Q: What does GGA-PBEsol give for NaScO2 (space group #141)?
A: The hole conductivity effective mass (directional harmonic mean) is 1.375 mₑ.

Q: What does r²SCAN give for WMo7N8 (space group P3m1) (-0.5% biaxial strain in the (0001) plane)?
A: The DOS within ~0.4 eV of EF is 0.362 states/eV per atom, the strain energy is 1.021 meV atom⁻¹ and the average in-plane stress (tensile positive) is -3.161 GPa.

Task: estimate the r²SCAN result for SbIn2Bi3 (space group #187) (+3% biaxial strain in the (10-10) plane) (remark: doubtful: the k-mesh, or the interpolation on it, may be too coarse).
Answer: DOS within ~0.2 eV of EF 0.569 states/eV per atom

Task: estimate the GGA-PBEsol result for Li2PtSb (space group F-43m) (on the lattice of Li2PtGa).
Answer: DOS within ~0.2 eV of EF 0.252 states/eV per atom, average band velocity magnitude at EF 9.290 10⁵ m/s, Drude plasma energy ħω_p averaged over directions 6.742 eV and ρ0λ averaged over transport directions 10.62 10⁻¹⁶ Ω m²

Task: estimate the GGA-PBE result for ordered Mg0.375Zn0.625O (space group #44) (+1.5% biaxial strain in the (010) plane).
Answer: cell volume per atom 13.1 A^3/atom

Experimentally, CdTe (P63mc) has a = 4.57, c = 7.47 Å (hexagonal) and a density of 5.9 g/cm³ (wurtzite, 300 K).
Q: What does GGA-PBE give for wurtzite cadmium(II) telluride (space group #186)?
A: The unit-cell edge length a is 4.676 Å, the c lattice constant is 7.665 Å, the mass per unit volume is 5.492 g/cc, the avg. NN distance rNN is 2.866 Å, the shortest center-to-vertex distance in the Te coordination polyhedron is 2.866 Å and the maximum first-shell Te–neighbour separation r_max is 2.871 Å.

Q: What does GGA-PBE give for W2ZrSi2 (space group #139) (remark: doubtful: it includes the strain energy of another functional's geometry)?
A: The heat of formation is -0.24 eV atom⁻¹.

Q: What does vdW-DF-cx give for Sr2RuZrO6 (space group P4/mmm) (at 8 GPa) (remark: doubtful)?
A: The spin polarization P close to the Fermi level is 3.27 % and the largest atomic spin magnetic moment is 0.162 Bohr magnetons.

Q: What does SCAN give for hafnium dioxide (HfO2) (space group #29)?
A: The hole conductivity effective mass (directional harmonic mean) is 1.926 mₑ.

Q: What does r2SCAN+rVV10 give for MoReTe4 (space group C2/m)?
A: The computed band-gap energy is 0.00 eV.

Task: estimate the GGA-PBEsol result for Mg4N (space group #221).
Answer: cell volume per atom 16.8 A^3/atom

Task: estimate the GGA-PBEsol result for Li4CoCuIn2 (space group #160) (-0.75% biaxial strain in the (11-20) plane).
Answer: unit-cell edge length a 4.326 Å, c lattice constant 21.34 Å, mass per unit volume 5.439 g/cc, avg. NN distance rNN 2.616 Å, shortest center-to-vertex distance in the In coordination polyhedron 2.592 Å and maximum first-shell In–neighbour separation r_max 3.126 Å

When unstrained V5B2Si (I4/mcm) is measured, the volume is 11.38 Å³/atom (diffraction).
Task: estimate the GGA-PBEsol result for T2-V5B2Si (+2% uniaxial strain along [110]).
Answer: cell volume per atom 11.1 A^3/atom

Task: estimate the r²SCAN result for La2Ag4TlCd (space group #123) (+3.6% shear strain between [001] and [110]).
Answer: avg. NN distance rNN 3.053 Å, shortest center-to-vertex distance in the Ag coordination polyhedron 3.016 Å and maximum first-shell Ag–neighbour separation r_max 3.756 Å

Experiment gives unstrained ZnS (F-43m) a volume of 19.09 Å³/atom (diffraction).
Q: What does MACE-MPA-0 (machine-learned potential) give for zinc blende ZnS (-1% uniaxial strain along [111])?
A: The cell volume per atom is 20.1 A^3/atom.

Task: estimate the DFT-LDA result for TiNbC2 (space group #123).
Answer: DOS within ~0.2 eV of EF 0.320 states/eV per atom and average band velocity magnitude at EF 6.190 10⁵ m/s

Task: estimate the MACE-MPA-0+D3(BJ) (machine-learned potential) result for PbSiAs2 (space group #160) (+0.75% biaxial strain in the (0001) plane).
Answer: lowest ω_opt(Γ) (< 0 if imaginary) -26.05 cm-1

Q: What does PBE+D3(BJ) give for TaSnSe4 (space group #164) (+1.5% biaxial strain in the (0001) plane)?
A: The strain component in the direction normal to (0001) is -0.959 %.

Q: What does PET-OMAD-S (machine-learned potential) give for Ta2HfW2C5 (space group C2/m)?
A: The heat of formation is -0.44 eV atom⁻¹.

Q: What does GGA-PBEsol give for InAl3PAs3 (space group #6) (-2.4% uniaxial strain along [001])?
A: The hole conductivity effective mass (directional harmonic mean) is 0.255 mₑ, the strain energy is 4.281 meV atom⁻¹ and the σ (uniaxial, tension positive) is -2.348 GPa.

Q: What does PBE+U give for Rb3LiMnO4 (space group #15)?
A: The largest atomic spin magnetic moment is 3.770 Bohr magnetons.

Q: What does DFT-LDA give for ordered Zr0.5Ti0.5Cl4 (space group #3) (remark: doubtful)?
A: The hole conductivity effective mass (directional harmonic mean) is 1.325 mₑ.

Q: What does r2SCAN+D3(BJ) give for FeO4 (space group #15) (on the lattice of RuO4)?
A: The computed lowest direct bandgap is 1.005 eV.

Task: estimate the PET-OMat-S (machine-learned potential) result for RbAgCl2 (space group #164) (remark: without LO-TO splitting).
Answer: highest optical phonon frequency at Γ 165 cm-1

Task: estimate the r²SCAN result for a two-dimensional (2D) nanosheet of vanadium(III) oxide chloride (VOCl) (+2% biaxial strain in its plane).
Answer: avg. NN distance rNN 2.121 Å, thickness between the outermost atoms 5.125 Å, shortest center-to-vertex distance in the V coordination polyhedron 1.988 Å and maximum first-shell V–neighbour separation r_max 2.387 Å

Q: What does WC+SOC give for CsCl-type ruthenium monoaluminide (+1.5% biaxial strain in the (111) plane, other dimensions held)?
A: The DOS within ~0.2 eV of EF is 0.803 states/eV per atom and the average band velocity magnitude at EF is 5.395 10⁵ m/s.

Task: estimate the TPSS result for sodium manganese(III) oxide (NaMnO2) (space group #2).
Answer: net spin moment 0.00 μB/atom

Task: estimate the WC result for LaH2F (space group #191).
Answer: G_Hill 18.59 GPa, isotropic Young's modulus in the Voigt–Reuss–Hill (VRH) scheme 50.35 GPa, c11 105.2 GPa, c12 28.26 GPa and c13 7.94 GPa

Q: What does PET-OMat-S (machine-learned potential) give for MgZn3S4 (space group P3m1) (-0.75% biaxial strain in the (0001) plane)?
A: The strain energy is 1.021 meV atom⁻¹ and the average in-plane stress (tensile positive) is -1.034 GPa.

Task: estimate the GGA-PBEsol result for TaNb6N7 (space group #148) (at 6 GPa).
Answer: DOS within ~0.4 eV of EF 0.412 states/eV per atom

Q: What does GGA-PBE give for ScBN2 (space group #123)?
A: The lowest ω_opt(Γ) (< 0 if imaginary) is -738.6 cm-1.

Task: estimate the rev-vdW-DF2 result for SbFeO3 (space group #99).
Answer: unit-cell edge length a 3.654 Å, c lattice constant 4.782 Å, mass per unit volume 5.868 g/cc and avg. NN distance rNN 1.967 Å